At the HSE06+D3(BJ) level, PNO2Cl6 (C2/m) shows a computed band gap of 2.27 eV.
According to PBEsol+DMFT, CrB-type YCo (Cmcm) has a largest lasting moment of a d shell in the paramagnet of 0.268 μB, a largest instantaneous moment of a d shell of 1.461 μB and a mass enhancement of the quasiparticles of 1.411.
At the LDA level, CsK2InCl6 (R3) (+1% biaxial strain in the (0001) plane) shows a volume of 31.0 Å³/atom.
At the r2SCAN level, B2 CoGa (Pm-3m) shows a volume of 11.5 Å³/atom. In experiments on it, the volume is 11.92 Å³/atom (diffraction).
At the PBEsol level, La4Au2O (I4/mmm) shows a lowest optical phonon at the zone centre (negative if imaginary) of 40.22 cm⁻¹.
According to PBEsol, CsCdTlCl6 (P312) has a static dielectric constant of 7.3.
At the PBEsol level, Ir6Zn3Al2Ga (Immm) shows a longitudinal speed of sound in a polycrystal of 5.134 km/s, a transverse speed of sound in a polycrystal of 2.772 km/s and an elastic Debye temperature of 387.9 K.
According to r2SCAN, Pt3Au6ZnHg2 (Cmm2) (+2% biaxial strain in the (100) plane) has a lowest optical phonon at the zone centre (negative if imaginary) of 30.17 cm⁻¹.